First-principles data

When Cs₁₁La₁₃N₂Se₆S₁₇ [Pm] is calculated with r2SCAN meta-GGA, the net magnetic moment μ is 0.00 Bohr magnetons per atom.
We ran r2SCAN meta-GGA on Zr₂CoAl₃ [P6₃/mmc] and found that its net magnetic moment μ is 0.42 Bohr magnetons per atom.
When Os2B3 [P63/mmc] is calculated with r2SCAN meta-GGA, the ΔH_f is -0.15 eV atom⁻¹.
We ran the learned potential PET-OMATPES (at r²SCAN's structures) on Y₄Zr₃Ta₄C₈ [C2/m] and found that its formation energy predicted by a machine-learning potential is -0.664 eV atom⁻¹, its MLIP energy relative to the mixture of competing phases of other compositions is 78 meV per atom and its residual pressure from a machine-learned potential at the DFT-optimized cell is 0.4 GPa.
When ordered Ga₀.₅Al₀.₅SiSe [R-3m] is calculated with HSE06 hybrid DFT, the calculated E_g^dir is 1.74 eV and the calculated band gap including spin-orbit coupling is 1.72 eV.
We ran r²SCAN+rVV10 on the (001) surface plane of Cs₃Li₂GeAs₃ [C2/m] and found that its ionisation energy I at the semilocal level is 1.61 eV and its semilocal EA is 0.50 eV.
When the (11-1) surface of X2-Y2SiO5 [C2/c] is calculated with r2SCAN meta-GGA, the specific surface energy is 1.28 J m⁻².
When ScRhO₃ [Ibca] is calculated with r2SCAN meta-GGA, the mass density is 5.72 g cm⁻³, the energy relative to competing phases is 86 meV per atom and the crystal binding energy relative to isolated atoms is 5.89 eV atom⁻¹.
We ran r²SCAN+rVV10 on Cs₂AgTaTeS₃ [Cc] and found that its V/N is 34.2 Å^3/atom.
When CaTi₆VN₈ [Fm-3m] is calculated with r2SCAN meta-GGA, the mass density is 5.19 g cm⁻³, the energy relative to competing phases is 76 meV per atom, the crystal binding energy relative to isolated atoms is 6.30 eV atom⁻¹ and the D(E_F) is 0.36 per eV per atom.
When the (103) surface plane of Zn₂Sn₃Sb₂O₁₃ [P-1] is calculated with r2SCAN meta-GGA, the specific surface energy is 1.39 J m⁻².
When Hg2HfSe2 [P-3m1] is calculated with r²SCAN+rVV10, the ΔH_f is -0.88 eV atom⁻¹.
When the (0001) surface plane of Li₂PtGa [P6₃/mmc] is calculated with r2SCAN meta-GGA, the specific surface energy is 0.47 J m⁻².
When zinc titanium nitride [Cm] is calculated with r²SCAN+rVV10, the G is 58 GPa and the Young's modulus is 157 GPa.
When Mg₃GeS₄ [Pm-3m] is calculated with r²SCAN+rVV10, the V/N is 18.0 Å^3/atom.
When LaY₂N₃ [P6₁] is calculated with r2SCAN meta-GGA, the mass density is 5.35 g cm⁻³, the energy relative to competing phases is 113 meV per atom and the crystal binding energy relative to isolated atoms is 6.13 eV atom⁻¹.
When Sr₂Al₂Ge₃ [C2/m] is calculated with r2SCAN meta-GGA, the mass density is 4.23 g cm⁻³, the energy relative to competing phases is 29 meV per atom, the crystal binding energy relative to isolated atoms is 3.73 eV atom⁻¹ and the D(E_F) is 0.33 per eV per atom.
When ordered SnTe₀.₁₂₅S₀.₈₇₅ [R3] is calculated with r²SCAN+rVV10, the G is 10 GPa and the Young's modulus is 28 GPa.
When CaCu3AlSi [P2/m] is calculated with r2SCAN meta-GGA, the G is 65 GPa and the Young's modulus is 162 GPa.
When BaAgP [P63/mmc] is calculated with r2SCAN meta-GGA, the G is 36 GPa and the Young's modulus is 88 GPa.
When Na₂PtCuSn₂ [Cccm] is calculated with r2SCAN meta-GGA, the net magnetic moment μ is 0.00 Bohr magnetons per atom.
When YCr₄C₄ [I4/m] is calculated with r2SCAN meta-GGA, the maximum local magnetic moment is 0.86 μ_B, the net magnetization is 0.43 T, the unsigned degree of spin polarisation at E_F is 40 % and the lowest energy among non-FM spin configurations, referenced to FM is 14 meV per magnetic atom.
We ran r2SCAN meta-GGA on Y₂Pd₅Si₂ [P4/mmm] and found that its bulk modulus K is 140 GPa.
We ran r²SCAN+rVV10 on Ca₅Ag₃ [I4/mcm] and found that its bulk modulus K is 33 GPa.
When the (100) surface plane of inverse spinel copper(II) gallate [Imma] is calculated with r²SCAN+U+rVV10 (remark: may be polar), the specific surface energy is 2.36 J m⁻².
When the (-111) surface plane of Ag₁₃Zn₂ [P-1] is calculated with r2SCAN meta-GGA, the specific surface energy is 1.00 J m⁻².
We ran r²SCAN+D4 on tungsten telluride [Pnma] and found that its calculated bandgap energy is 0.00 eV. Experimentally, WTe2 (1T' monolayer, Pmn21) has a band gap of 0.06 eV (monolayer, film, ARPES).
When Rb₂HfTe₃ [P2₁/c] is calculated with r²SCAN+rVV10, the V/N is 37.9 Å^3/atom.
When RuIr2Zn9 [I4/mmm] is calculated with r2SCAN meta-GGA, the G is 65 GPa and the Young's modulus is 172 GPa.
We ran r²SCAN+rVV10 on the (0001) surface of Zr5N6F2 [R-3m] and found that its specific surface energy is 0.48 J m⁻².
When Ta₃Au₄ [I4/mmm] is calculated with r2SCAN meta-GGA, the V/N is 17.4 Å^3/atom.
We ran r2SCAN meta-GGA on Mg₁₀Zn₁₀Ge₂Si₁₈AsN₃₉ [P1] and found that its G is 113 GPa and its Young's modulus is 283 GPa.